First-principles data

L21 Co2TiSn | r²SCAN+D3 | formation energy: -0.41 eV per atom [experimental value: formation enthalpy = -154 kJ/mol, or -0.398 eV/atom (powder, 298 K, high-temperature direct synthesis calorimetry)]
B4C (Cm) | PBE0 (remark: in the model cell's axes, which needn't be the real crystal's) | elastic stiffness coefficient c11: 530 GPa | elastic stiffness coefficient c12: 103 GPa | elastic stiffness coefficient c13: 95.5 GPa | elastic stiffness coefficient c33: 588 GPa | elastic stiffness coefficient c44: 217 GPa | elastic stiffness coefficient c66: 201 GPa
CsMnBr3 (P6_3/mmc) | vdW-DF3-opt2 | rigidity modulus μ of the isotropic aggregate: 8.94 GPa | polycrystalline elastic modulus E: 23.2 GPa | ν (polycrystalline): 0.296 | elastic stiffness coefficient c11: 34.7 GPa | elastic stiffness coefficient c12: 12.2 GPa | elastic stiffness coefficient c13: 8.2 GPa
rock-salt RbCl | RPBE | incompressibility: 11 GPa [experimental value: bulk modulus = 15.55 GPa (rocksalt, 298 K, isothermal, from compiled elastic constants)]
Co2FeSi (Fm-3m) | PBE | Co spin moment: 1.38 μ_B | Fe spin moment: 2.79 μ_B [experimental value: ordered moment = 1.2 μB (L2_1 full Heusler, for Co, 300 K, XMCD at L2), ordered moment = 2.6 μB (L2_1 full Heusler, for Fe, 300 K, XMCD at L2)]
ErCl3 (C2/m) | LAK | formation energy: -2.69 eV per atom [experimental value: formation enthalpy = -998.7 kJ/mol (298 K)]
Cr3Ir (Pm-3n) | optB86b-vdW | formation energy: -0.07 eV per atom
scacchite (MnCl2) (R-3m) | PBE0 | formation energy: -1.64 eV per atom [experimental value: formation enthalpy = -481.4 kJ/mol (298 K, quoted from the National Bureau of Standards tables)]